Within MACE-MPA-0 (machine-learned potential), a neutral Mo-on-W antisite in NbW2Mo3 (Cmmm) (36-atom cell, from the pure elements) is found to have a defect formation enthalpy ΔHf of -0.03 eV.
The Ag_Pd defect in Sr6PdNi (#163) (1 in every 4 substituted) was studied in r2SCAN+rVV10, where its ΔE_sub equals 0.98 eV.
Within DFT-HSE06, the (11-20) CuGePS surface (#160) (3.7 Å thick film) is found to have a theoretical bandgap energy of 2.06 eV.
RuRhAl2 (#123) was studied in DFT-r2SCAN, where its electronic DOS in a window of about ±0.4 eV centered on the Fermi energy equals 0.406 states/eV per atom, its G_VRH equals 125.3 GPa, its Hill-averaged Young's modulus equals 315.4 GPa, its Poisson's ratio (Voigt–Reuss–Hill average) equals 0.258, its longitudinal sound speed in the polycrystalline material equals 6.889 km/s and its polycrystalline shear wave velocity equals 3.932 km/s.
The (010) surface of Ba2GeO2S2 (P21/m) (6.1 Å film) was studied in r2SCAN+D3(BJ), where its CBM depth below vacuum equals 1.80 eV.
The P_Se defect in Ag5Se (#189) (1 in every 6 substituted) was studied in DFT-HSE06, where its electronic DOS in a window of about ±0.4 eV centered on the Fermi energy equals 0.168 states/eV per atom.
Within DFT-r2SCAN, the Ti_Hf defect (16-fold site) in HfCr3 (#12) (1 in every 9 substituted) is found to have an electronic DOS in a window of about ±0.4 eV centered on the Fermi energy of 0.723 states/eV per atom.
Within DFT (LDA), the (010) Ba2Bi2O2Te3 surface (#12) (4.3 Å thick film) is found to have an IP of 4.93 eV.
Within DFT-r2SCAN, Pt substituting for Au in ZrAu (P4/mmm) (1 in 16) is found to have a lattice parameter a of 3.094 Å, a lattice constant c of 4.058 Å, a mean distance between the dopant and its 12 nearest neighbours of 2.991 Å and a change in cell volume per atom of -0.144 %.
Within DFT-HSE06, the (010) surface of NbVSb4 (Cm) (7.2 Å film) is found to have a workfunction of 4.56 eV.
Within optB86b-vdW, the Zr_Ti defect (site 2 of 3) in Ti3WAl2C2 (#156) (1 in every 12 substituted) (remark: doubtful: it includes the strain energy of another functional's geometry) is found to have a ΔE_sub of 0.41 eV.
The Sc_Sr defect in tetragonal double perovskite strontium zinc tungstate (1 in every 6 substituted) was studied in DFT-PBEsol, where its M_tot per cell equals 1 μ_B and its maximum local spin moment equals 0.175 μ_B.
Within r2SCAN+SOC, the (010) Sc3PTe surface (#11) (7.8 Å thick film) is found to have a theoretical bandgap energy of 0.00 eV.
Within DFT-HSE06, the (010) Ga4NP2As surface (#8) (5.6 Å thick film) is found to have a theoretical lowest direct bandgap of 1.361 eV.
Within MS1, Ba2DySbO6 (Fm-3m) is found to have a formation energy of -2.75 eV per atom.
Within DFT (LDA), the (001) VIr2Al8 surface (#71) (5.5 Å thick film) (remark: doubtful: it includes the strain energy of another functional's geometry) is found to have an E_surf of 2.37 J/m^2.
Within DFT-PBEsol, the V_Zn[0] defect (site 1 of 4) in Zn6S5Te (#146) (supercell size: 24 atoms) (remark: doubtful: the moment doesn't fit the electron count, so bands are partly filled on this k-mesh) is found to have a M_tot per cell of 0.971 μ_B and a maximum local spin moment of 0.222 μ_B.
Within PET-OMat-S (machine-learned potential), the Li_i[0] defect in CsICl6 (#166) (vs. pure elements, 32 atoms/cell) (remark: doubtful: the cell's symmetry or starting geometry may have kept it from a lower structure) is found to have a defect formation enthalpy ΔHf of -2.77 eV.
A neutral N interstitial in W5Mo3 (R32) (32-atom cell) was studied in DFT-HSE06, where its electronic DOS in a window of about ±0.4 eV centered on the Fermi energy equals 0.387 states/eV per atom.
Within HSE12s, Hf2TaS5Te (#156) is found to have an electronic DOS in a window of about ±0.4 eV centered on the Fermi energy of 0.278 states/eV per atom.
Within DFT-r2SCAN, the (11-20) LiLa2TaO6 surface (#148) (8.5 Å thick film) (remark: doubtful: the cells may differ in a second way, such as a distortion that only some of them made, so their differences needn't come from the stated change) is found to have a CBM depth below vacuum of 2.36 eV.
Within DFT-r2SCAN, BaAg2GeS4 (I222) is found to have an atomic volume of 23.9 Å³ per atom. When BaAg2GeS4 (I-42m) is measured, the volume is 23.36 Å³/atom (diffraction).
The Cd_In defect (6-fold site) in barium indium oxide (#46) (1 in every 8 substituted) was studied in r2SCAN+rVV10, where its ΔE_sub equals 2.73 eV.
Within DFT-PBEsol, L12 TaRh3 is found to have an electronic DOS in a window of about ±0.2 eV centered on the Fermi energy of 0.517 states/eV per atom and a mean Fermi velocity ⟨vF⟩ of 5.390 10⁵ m/s.
Within DFT-HSE06, Y2Lu2S3O4 (#38) (remark: doubtful: it includes the strain energy of another functional's geometry) is found to have a mixing enthalpy with respect to Amm2 Y4S3O4 and Amm2 Lu4S3O4 of -3.031 meV per atom.
Within DFT-r2SCAN, a thin (101)-oriented layer of Ti2Pd (approximately 12 Å thick, with Bi on the outermost Ti sites) is found to have an electronic DOS in a window of about ±0.2 eV centered on the Fermi energy of 0.725 states/eV per atom.
Within MACE-MPA-0 (machine-learned potential), the (11-20) IrCu3 surface (#166) (7.8 Å thick film) is found to have an E_surf of 1.82 J/m^2.
TiNbNi2Zn2 (#164) was studied in PET-OMat-S (machine-learned potential), where its G_VRH equals 60.62 GPa, its Hill-averaged Young's modulus equals 160.1 GPa, its elastic tensor component C11 equals 255.0 GPa, its elastic tensor component C12 equals 106.9 GPa, its elastic tensor component C13 equals 90.40 GPa and its elastic tensor component C33 equals 255.0 GPa.
Within DFT-HSE06, a free-standing 2D crystal of PbAt2 (#166) (3-layer stack) is found to have a theoretical bandgap energy of 2.33 eV.
Within DFT-HSE06, the (110) Ta2Ru surface (#123) (9.0 Å thick film) is found to have a theoretical bandgap energy of 0.00 eV.
the (110) ScZrIrAg surface (#216) (9.3 Å thick film) was studied in DFT-PBEsol, where its workfunction equals 3.89 eV.
Within DFT-HSE06, the (010) Cs2Al2P2S surface (#12) (4.0 Å thick film) is found to have an average nearest-neighbor distance of 2.592 Å, a height difference between the highest and lowest nuclei in the film of 2.815 Å and a min. internuclear distance of 2.233 Å.